How well do first-principles methods describe H5IO6 (P21/c)?

Volume. Calculations give 8.91 Å³/atom with r²SCAN+rVV10. Experiment gives 9.30 Å³/atom (diffraction).

Formation energy. Calculations give -0.726 eV/atom with r²SCAN+rVV10. Experiment gives -762 kJ/mol, or -0.658 eV/atom (formation enthalpy, monoclinic).